Simulation summary

Crystal; Space group; Method; Result; observed
Ac4Bi3Po; I4/mmm; anisotropic Eliashberg theory in PBEsol; Tc (aniso. Eliashberg) 0.0 K; -
CaPbO3; Cmcm; r²SCAN; "calculated density 7.36 g/cm3; decomposition energy ΔEd (compound minus competing phases) 31 meV per atom; cohesive energy per atom 4.62 eV atom⁻¹"; -
Al5C3N; P63mc; r²SCAN; bulk modulus B 176 GPa; -
CaN; C2/m; r2SCAN+rVV10; volume 17.3 Å³/atom; -
YNi2Sb2; P4/nmm; r²SCAN; magnetization M 0.00 Bohr magnetons per atom; -
RbSbSe2; C2/c; r2SCAN+rVV10; "calculated density 4.28 g/cm3; decomposition energy ΔEd (compound minus competing phases) 20 meV per atom; cohesive energy per atom 3.06 eV atom⁻¹"; -
K2NiF4-type Rb2MgF4; I4/mmm; r2SCAN+rVV10; computed band gap Eg 7.32 eV; -
Tm3ScNi8Sn4; P-6m2; r2SCAN, Reuss's bound at 300 K; bulk modulus in the Reuss approximation at T = 300 K from the r2SCAN meta-GGA 113.7 GPa; -
Sm2O2Te; I4/mmm; r²SCAN; volume 20.5 Å³/atom; volume 20.23 Å³/atom (diffraction)
LiLaSe2; I41/amd; r²SCAN; ε∞ 6.03; -
ZrCu4Ag; F-43m; PBEsol with the coupling to phonons; linear specific heat coefficient 14.32 mJ/(mol K²); -
CsGeSiH; P3m1; r²SCAN; "computed EP at the smallest direct gap 11.51 eV; computed absorption onset relative to the band gap 0.02 eV"; -